First-principles data

Compound  Symmetry  Theory  Remark  Formation energy [eV/atom]  observed
Mg2HgZn2Te5  R3m, no. 160  PET-OMat-S (machine-learned potential)  -  -0.55  -
In2TeMoO8  Cmmm, no. 65  DFT-HSE06  -  -1.48  -
Cu2CdSiS2Te2  Fmm2  PET-OMAD-S (machine-learned potential)  -  -0.29  -
Ag3AuSe2  R32  DFT (LDA)  doubtful: it includes the strain energy of another functional's geometry  0.10  Ag3AuSe2 (I4132): formation enthalpy = -77.17 kJ/mol (powder, 298.15 K, EMF of solid-state galvanic cells)